TaTiSiGe (#47), under biaxial strain of +1% in the (001) plane | GGA-PBE | calculated band gap: 0.00 eV
Al2Ge4O11 (P-1), +1% uniaxial strain along [010], other dimensions held | r2SCAN+D3(BJ) | electron effective mass: 0.44 m_e
BiPd₂La₂ (#127) | PET-MAD-S 1.6 (machine-learned potential) | elastic constant C44: 21.71 GPa | Poisson's ratio (Hill average): 0.328 | longitudinal speed of sound in a polycrystal: 3.251 km/s | transverse speed of sound in a polycrystal: 1.646 km/s | elastic Debye temperature: 186.5 K
zinc-blende GaN (F-43m) | GGA-PBEsol (remark: without LO-TO splitting) | highest zone-center phonon: 536 cm-1 [experiment: highest zone-centre phonon 552 cm⁻¹]
L10 NiCo, P = 15 GPa | GGA-PBEsol | density of states within about 0.2 eV of the Fermi level: 1.014 states/eV per atom | mean Fermi velocity: 3.623 10⁵ m/s | spin polarisation near the Fermi level: -72.28 % | largest spin moment on one atom: 1.682 μB [experiment: NiCo (Fm-3m) at ambient pressure: ordered moment 1.8 μB (for Co, neutron diffraction)]
AlHf₃N (#63) | GGA-PBE | lattice constant a: 3.318 Å | lattice constant b: 11.39 Å | lattice constant c: 8.890 Å | density: 11.40 g/cm³ | mean distance to the nearest neighbour: 2.371 Å | shortest distance from N to its first shell of neighbours: 2.240 Å [experiment: AlHf3N (phase not stated): density 11.2 g/cm³ (ceramic)]
GeSc2Se2Te2 (I-4m2), +1% biaxial strain in the (001) plane | r²SCAN | lattice constant a: 5.841 Å | lattice constant c: 10.94 Å | density: 5.121 g/cm³ | mean distance to the nearest neighbour: 2.771 Å | shortest distance from Te to its first shell of neighbours: 2.860 Å | longest distance from Te to its first shell of neighbours: 2.923 Å
α-NaOH (Cmcm) | WC (remark: doubtful) | hole mass (harmonic mean over directions): 1.397 m_e
ordered Hf₀.₅Zr₀.₅O₂ (#115), under uniaxial strain of -1.5% in the [001] direction, other dimensions fixed | GGA-PBE | energy relative to the unstrained cell: 2.455 meV/atom | uniaxial stress, positive in tension: -4.457 GPa
tetragonal GeS2 (I-42d) | LDA | calculated smallest direct gap: 2.622 eV
Cu₃SmBa₂O₇ (#47), under biaxial strain of -3% in the (001) plane | GGA-PBEsol | lattice constant a: 3.689 Å | lattice constant b: 3.759 Å | lattice constant c: 11.85 Å | density: 7.353 g/cm³ | mean distance to the nearest neighbour: 2.033 Å | shortest distance from Sm to its first shell of neighbours: 2.374 Å [experiment: Cu3SmBa2O7 (Pmmm): a = 3.85, b = 3.906, c = 11.734 Å (diffraction, on the paper's own axes)]
SnZrPb₂O₆ (#87) | GGA-PBE | formation energy: -1.88 eV/atom
hcp Au (#194), shear strain of +5.4% between the [11̄00] and [0001] directions | MACE-MPA-0 (machine-learned potential) | energy relative to the unstrained cell: 3.285 meV/atom | shear stress: 1.053 GPa
TiBaO₃ (#38), -2.4% biaxial (001) strain at constant perpendicular cell length | GGA-PBEsol | mean distance to the nearest neighbour: 2.065 Å | shortest distance from Ti to its first shell of neighbours: 1.881 Å | longest distance from Ti to its first shell of neighbours: 2.102 Å
Ga₂In₂P₃Sb (#38) | r²SCAN (remark: doubtful: it includes the strain energy of another functional's geometry) | formation energy: -0.31 eV/atom
MoAs₂ (#12) | GGA-PBE | density of states within about 0.2 eV of the Fermi level: 0.376 states/eV per atom